r2SCAN predicts that Al₈Re₄Dy [I4/mmm] has a cell volume per atom of 15.9 Å³ per atom. r²SCAN+rVV10 predicts that Al₂Te₂Se [Imm2] has a cell volume per atom of 29.9 Å³ per atom. r2SCAN predicts that ZrTa2C3 [P63/mmc] has a cell volume per atom of 11.9 Å³ per atom. r2SCAN gives Be12GeSi8B3C9N3 [P63cm] a cell volume per atom of 8.9 Å³ per atom. r²SCAN+U predicts that Co₈WO₃₂S₇ [Cmm2] has a cell volume per atom of 11.5 Å³ per atom. r²SCAN+rVV10 gives LiGeO₂F [Pnma] a cell volume per atom of 8.7 Å³ per atom. r2SCAN gives Rh (rhodium metal) [Cmcm] a cell volume per atom of 13.9 Å³ per atom. In the lab, Rh (Fm-3m) shows a volume of 13.75 Å³/atom (diffraction). r²SCAN+U gives VHfO₃ [R3̄] a cell volume per atom of 11.8 Å³ per atom.